Computed values

| compound | symmetry | case | experimental value | functional | remark | result |
|---|---|---|---|---|---|---|
| BAlN2 | P-4m2 | - | - | MS2 | doubtful | harmonic mean of the directional hole effective masses 0.704 m_0 |
| CrB-type VB | Cmcm | - | volume = 9.16 Å³/atom (295 K, diffraction) | PET-MAD-S 1.6 (machine-learned potential) | - | atomic volume 9.0 Å3/atom |
| zinc-blende gallium monoarsenide | F-43m | - | longitudinal speed of sound = 5.24 km/s, transverse speed of sound = 3.35 km/s (single crystal, 300 K, piezoelectrically active shear mode), Debye temperature = 344 K (zincblende, 300 K) | PET-OMAD-S (machine-learned potential) | - | longitudinal wave velocity of the polycrystalline aggregate 4.637 km/s; transverse elastic wave velocity in the polycrystal 2.664 km/s; θD from elastic constants 311.1 K |
| B2 TiRu | Pm-3m | - | - | DFT-PBEsol | - | bulk modulus K 234 GPa |
| WTaGe2Si2 | P4/mmm | - | - | MACE-MPA-0 (machine-learned potential) | - | lowest zone-centre optic mode frequency (negative when imaginary) 89.76 1/cm |
| zinc-blende AlAs | F-43m | - | volume = 22.67 Å³/atom (diffraction) | DFT-PBEsol | - | atomic volume 22.9 Å3/atom |
| MgZn2O3 | P3m1 | +0.5% strain applied along the [0001] axis | MgZn2O3 (alloy, P63mc): band gap = 3.99 eV (film, optical transmission) | PBE+U | - | theoretical min. direct gap 2.129 eV |
| γ-titanium monoaluminide | P4/mmm | P = 8 GPa | - | DFT (LDA) | - | lowest zone-centre optic mode frequency (negative when imaginary) 295.9 1/cm |
| TiTaCu2 | P-6m2 | - | - | DFT-PBEsol | - | electronic DOS in a window of about ±0.2 eV centered on the Fermi energy 0.992 states/eV per atom; average electron speed at the Fermi level 2.712 10⁵ m/s; ħω_p (directional average) 4.558 eV; Drude plasma frequency for light polarized in the basal plane 4.401 eV; intraband plasma frequency ωp (E ∥ c) 4.857 eV; mean ρ0 × λ over crystal directions 9.241 10⁻¹⁶ Ω m² |
| CaZn3O4 | P-43m | - | - | PBE+D3(BJ) | without LO-TO splitting | ω_max(Γ) 514 1/cm |
| w-BN | P63mc | +0.75% shear strain between [11-20] and [0001] | BN (hexagonal (layered), P63/mmc): smallest direct gap = 6.42 eV (film, 300 K, photocurrent excitation spectroscopy) | non-SCC DFTB (tight binding) | - | theoretical min. direct gap 8.830 eV |
| CdPbF4 | P4/mmm | - | - | DFT-PBE | - | atomic volume 15.7 Å3/atom |
| TiVRu2 | Fm-3m | - | - | DFT (LDA) | - | theoretical bandgap energy 0.00 eV |
| HfTaCN | P4/mmm | - | - | PET-OMAD-S (machine-learned potential) | - | G_VRH 152.4 GPa; isotropic Young's modulus in the Voigt–Reuss–Hill (VRH) scheme 385.2 GPa; elastic constant C11 488.6 GPa; elastic constant C12 245.3 GPa; elastic constant C13 101.8 GPa; elastic constant C33 576.7 GPa |
| CaAl2Se4 | I-4 | - | - | DFT-PBEsol | - | density ρ 3.844 g/cc; mean distance to the closest neighbouring atom 2.471 Å; a-axis lattice constant 6.588 Å; unit cell dimension c 8.160 Å; average of the 4 shortest interatomic distances from the Ca site 2.956 Å |
| T2-MgAl2C2 | P-3m1 | at 4 GPa | MgAl2C2 (P-3m1) at ambient pressure: a = 3.377, c = 5.807 Å (single crystal, single-crystal X-ray diffraction) | DFT-PBEsol | - | a-axis lattice constant 3.351 Å; unit cell dimension c 5.694 Å; density ρ 3.067 g/cc; mean distance to the closest neighbouring atom 2.085 Å; shortest Mg–neighbor distance in the first coordination shell 2.461 Å; largest Mg–ligand distance in the first coordination shell 2.775 Å |